Computed values

NeSn2O2 (space group I4/mmm, #139) by r2SCAN+rVV10 -> enthalpy of formation -1.09 eV/atom
rock-salt ScS (space group Fm-3m, #225) by r2SCAN+rVV10 -> enthalpy of formation -2.15 eV/atom [lab value: formation enthalpy = -413 kJ/mol (powder, 298 K, mass-loss Knudsen effusion)]
CrAsS4 (space group P2/m) by PBE -> enthalpy of formation -0.31 eV/atom
RuAcO3 (space group Pm-3m, #221) by r2SCAN -> enthalpy of formation -2.30 eV/atom
In5BiSb4 (space group I-4) by r2SCAN+rVV10 -> enthalpy of formation -0.17 eV/atom
V4Al2O13 (space group C2, #5) by PBE -> enthalpy of formation -2.48 eV/atom
Mn2NaSbSe (space group I41md, #109) by r2SCAN -> enthalpy of formation -0.68 eV/atom
PtRb2As2 (space group Cmcm, #63) by r2SCAN -> enthalpy of formation -0.62 eV/atom
V2MnS4 (space group Fdd2, #43) by r2SCAN+rVV10 -> enthalpy of formation -1.16 eV/atom
Fe2MnO4 (space group P2/m, #10) by r2SCAN+U -> enthalpy of formation -1.67 eV/atom [lab value: Fe2MnO4 (Fd-3m): formation enthalpy = -1229 kJ/mol, or -1.8194 eV/atom (298 K)]
CaF2·5H2O (space group P1, #1) by r2SCAN+D3 -> enthalpy of formation -1.56 eV/atom
FeCuS2 (space group P1, #1) by r2SCAN -> enthalpy of formation -0.51 eV/atom [lab value: FeCuS2 (I-42d): formation enthalpy = -45.5 kcal/mol, or -0.493 eV/atom (298 K)]
CuPt3Li2 (space group P63/mmc, #194) by r2SCAN -> enthalpy of formation -0.47 eV/atom
SnAgLaSe3 (space group P3m1, #156) by r2SCAN+rVV10 -> enthalpy of formation -1.08 eV/atom
La4As3Te (space group R-3m, #166), spin-unpolarized by r2SCAN -> enthalpy of formation -1.88 eV/atom
Dy2PtAl6Si4 (space group R-3m) by PBE -> enthalpy of formation -0.52 eV/atom